formula	symmetry	case	functional	remark	result	lab value
Sc4PS4	I4/m	-	DFT-HSE06	-	density of states within about 0.2 eV of the Fermi energy 0.232 states/eV per atom	-
BiSbIn2O6	Pmn21, orthorhombic	+2% [001] uniaxial strain	DD-RSH-CAM+SOC	-	computed direct band gap 3.514 eV	-
SrPtZn2	R3m	-	vdW-DF	doubtful: it includes the strain energy of another functional's geometry	enthalpy of formation -0.67 eV/atom	-
Ba2BiTaO6	R-3	+2% biaxial strain in the (10-10) plane	DFT-r2SCAN	doubtful: the cells may differ in a second way, such as a distortion that only some of them made, so their differences needn't come from the stated change	computed direct band gap 2.813 eV	Ba2BiTaO6 (R-3): band gap = 3.2 eV (film, 40 nm, optical absorption)